DFT results

With PBE0@PBE, we obtain for the Al2O3(11-20) surface (space group R-3) (7.2 Å thick layer) an EA of 2.90 eV. In the lab, Al2O3 (phase not stated) shows an electron affinity of 1.35 eV. Calculations on a sheet of Pb4SO3 with HSE06@PBE yield an EA of 2.47 eV. With GGA-PBEsol, we obtain for the AlGa4P5(100) surface (space group Imm2) (5.8 Å thick layer) an EA of 5.05 eV. Calculations on a sheet of Al2SeS (space group R3m) (3 layers) with PBE+D3(BJ) (remark: doubtful) yield an EA of 4.06 eV. Calculations on the Ag2BrCl(11-20) surface (space group R-3m) (7.9 Å thick layer) with PBE+D3(BJ) yield an EA of 4.50 eV. With GGA-PBEsol, we obtain for the As2GaIn(11-20) surface (space group P3m1) (8.3 Å thick layer) an EA of 3.91 eV. With DFT-LDA, we obtain for an atomically thin sheet of MoSe4W (space group C2/m) (2-layer slab) an EA of 4.15 eV. Calculations on an atomically thin sheet of GeSb2Te4 (space group R3m) (thickness 1 layer) with DFT-LDA (remark: doubtful) yield an EA of 5.04 eV. With GGA-PBE, we obtain for the (100) surface of α-cristobalite SiO2 (space group P41212) (7.6 Å film) an EA of 2.28 eV. In the lab, SiO2 (amorphous) shows an electron affinity of 0.9 eV (298 K). With GGA-PBEsol, we obtain for the AlGaN4Y2(010) surface (space group Cm) (3.5 Å thick layer) an EA of 2.05 eV. With GGA-PBEsol, we obtain for the (110) surface plane of halite (ClNa) (15.8 Å thick layer) an EA of 1.87 eV. In the lab, ClNa (Fm-3m) shows an electron affinity of 0.8 eV (published photoelectric threshold minus luminescence-excitation gap). With GGA-PBE, we obtain for the (11-20) surface of Li2TaSbO6 (space group R-3) (7.8 Å film) an EA of 5.11 eV.